Calculations on Ga3P2As [P-4m2, no. 115] with PET-OMat-S (machine-learned potential) yield an average volume per atom of 21.8 Å³ per atom.

When InTaO4 (P2/c) is measured, the volume is 11.98 Å³/atom (diffraction). With MACE-MPA-0 (machine-learned potential), we obtain for monoclinic InTaO4 an average volume per atom of 12.5 Å³ per atom.

Calculations on Ag3VTe4 [P-43m, no. 215] (+1% isotropic strain within the (110) plane) with PET-OMat-S (machine-learned potential) yield an average volume per atom of 34.9 Å³ per atom.

With Stillinger-Weber (force field), we obtain for Zn5STe4 [Imm2] an average volume per atom of 26.5 Å³ per atom.